trigonal Ge2Y2Te5 [P-3m1, No. 164], -1.5% biaxial strain in the (0001) plane by rev-vdW-DF2 -> cell volume per atom 30.3 Å^3/atom
orthorhombic Ga3PAsSb [Imm2, No. 44], +1.2% uniaxial strain along [001] by HSE06@PBE -> theoretical electronic band gap 0.95 eV
cubic RbCaF3 [Pm-3m, No. 221] by PBEsol -> theoretical electronic band gap 6.52 eV; vs lab value: band gap 10.9 eV
rhombohedral Ga2B3N4As [R3m, No. 160] by PBE+D3(BJ) -> cell volume per atom 9.5 Å^3/atom
MgHgTe2 [P4/mmm] by PBEsol -> E_f -0.42 eV per atom
SrCaSn2O6 [Fm-3m] by PBEsol -> volumetric mass density 5.782 g/cm3, average distance from each atom to its closest neighbor 2.190 angstrom, length of lattice vector a 8.091 angstrom, average Sn-site bond length (6 nearest neighbors) 2.023 angstrom
trigonal ordered Sn0.5Ge0.5S2 [P3m1, No. 156] by PET-MAD-S 1.6+D3(BJ) (machine-learned potential) -> cell volume per atom 21.3 Å^3/atom
In4Sb3P [P-43m] by LDA -> isotropic shear modulus μ (Hill approximation) 22.45 GPa, Hill Young's modulus E_H 58.74 GPa, c11 71.55 GPa, c12 40.73 GPa, c44 28.89 GPa, VRH Poisson's ratio 0.308
Ti2GeSi3 [C222] by PBE -> density of states N(E) averaged over approximately E_F ± 0.4 eV 0.366 states/eV per atom
kesterite-type Cu2NiSnS4 by PBEsol -> length of lattice vector a 5.254 angstrom, lattice parameter c 10.66 angstrom, volumetric mass density 4.883 g/cm3, average distance from each atom to its closest neighbor 2.237 angstrom, smallest first-neighbour distance of copper 2.257 angstrom, longest center-to-vertex distance in the Cu coordination polyhedron 2.263 angstrom
MnZnS2 [Cm], +1% biaxial strain in the (010) plane by PBEsol -> length of lattice vector a 6.553 angstrom, b-axis length 3.778 angstrom, lattice parameter c 6.737 angstrom, volumetric mass density 3.879 g/cm3, average distance from each atom to its closest neighbor 2.316 angstrom, smallest first-neighbour distance of zinc 2.325 angstrom
Hf2VNiSi4 [Pm] by PBEsol -> density of states N(E) averaged over approximately E_F ± 0.2 eV 0.487 states/eV per atom
HfSeTe [P3m1] by PBE -> density of states N(E) averaged over approximately E_F ± 0.2 eV 0.219 states/eV per atom, average electron speed at the Fermi level 4.162 10⁵ m/s
hexagonal NiO [P63/mmc, No. 194] by HSE03 -> theoretical E_g (direct) 4.243 eV, largest local spin magnetic moment μ_spin 1.669 μ_B; vs lab value: NiO (R-3m): band gap 4.0 eV (powder, O K-edge x-ray emission and absorption); NiO (rocksalt (cubic), antiferromagnetic, Fm-3m): ordered moment 1.77 μB (for Ni)
monoclinic WTi3Si4 [Pm, No. 6], -0.5% uniaxial strain along [100] by PBEsol -> density of states N(E) averaged over approximately E_F ± 0.2 eV 0.568 states/eV per atom, strain energy E_s 0.356 meV atom⁻¹, stress along the uniaxial loading direction (positive for tension) -1.515 GPa
cubic GeS2 [Pa-3, No. 205] by r²SCAN+D3(BJ) -> cell volume per atom 17.5 Å^3/atom; vs lab value: GeS2 (I-42d): volume 22.88 Å³/atom (diffraction)
ordered BiSbS0.5Te2.5, freestanding sheet by r²SCAN+D3(BJ) (remark: doubtful: it includes the strain energy of another functional's geometry) -> E_f -0.15 eV per atom
orthorhombic VSnS4 [Cmmm, No. 65] by MS2 -> density of states N(E) averaged over approximately E_F ± 0.2 eV 0.256 states/eV per atom, spin polarization near the Fermi level 66.10 %, largest local spin magnetic moment μ_spin 1.303 μ_B
Sc5Al3N8 [P2/m], Pm order with 46% unlike pairs by PBE -> E_f -1.57 eV per atom
RuCo [C2/m], +2.25% uniaxial strain along [010] by PBE -> length of lattice vector a 9.332 angstrom, b-axis length 2.707 angstrom, lattice parameter c 4.438 angstrom, volumetric mass density 10.73 g/cm3, average distance from each atom to its closest neighbor 2.534 angstrom, smallest first-neighbour distance of cobalt 2.513 angstrom
trigonal Y2Mn12As7 [P-3, No. 147] by PBE -> net magnetization 1.38 μ_B/atom
anti-Ruddlesden-Popper Ca4Sb2O [I4/mmm] by PBE -> theoretical electronic band gap 0.91 eV
3R-MoSSe [R3m, No. 160], -2% uniaxial strain along [11-20] by r2SCAN (remark: doubtful) -> electron effective mass m* 0.56 m_0
rhombohedral ordered ZrCoAs0.5Sb0.5 [R3m, No. 160] by PET-OMat-S (machine-learned potential) -> min. optical phonon freq. at Γ (imag. as negative) 127.0 1/cm
hexagonal SrNi2Ag3 [P6/mmm, No. 191] by PBE (remark: doubtful) -> density of states N(E) averaged over approximately E_F ± 0.2 eV 0.546 states/eV per atom
monoclinic ordered Mg0.2Zn0.8O [C2/m, No. 12] by HSE06@PBE -> theoretical E_g (direct) 3.629 eV; vs lab value: Mg0.2Zn0.8O (alloy, Fm-3m): smallest direct gap 4.73 eV (film, abstract says band gap)
wurtzite SiC, -0.75% biaxial strain in the (0001) plane by PBE -> length of lattice vector a 3.067 angstrom, lattice parameter c 5.078 angstrom, volumetric mass density 3.220 g/cm3, average distance from each atom to its closest neighbor 1.881 angstrom, smallest first-neighbour distance of carbon 1.881 angstrom, longest center-to-vertex distance in the C coordination polyhedron 1.904 angstrom; vs lab value: unstrained SiC (2H wurtzite, P63mc): density 3.2 g/cm³ (single crystal, X-ray density, X-ray diffraction); unstrained SiC (α, wurtzite, P63mc): a = 3.081, c = 5.039 Å
cubic perovskite SrNbO3 [Pm-3m], -0.75% biaxial strain in the (110) plane by PBE -> theoretical electronic band gap 0.00 eV
rhombohedral NiCu3Al [R3m, No. 160] by PET-OMat-S (machine-learned potential) (remark: without LO-TO splitting) -> highest Γ-point phonon frequency 325 1/cm
hexagonal Hf3Al3C5 [P63/mmc, No. 194], +2% biaxial strain in the (10-10) plane by r2SCAN -> cell volume per atom 12.2 Å^3/atom
hexagonal ZnSe by WC -> theoretical electronic band gap 1.02 eV; vs lab value: band gap 2.8 eV (wurtzite)
orthorhombic TiNiAl [Amm2, No. 38], +1% uniaxial strain along [010] by MEAM (force field) -> cell volume per atom 14.1 Å^3/atom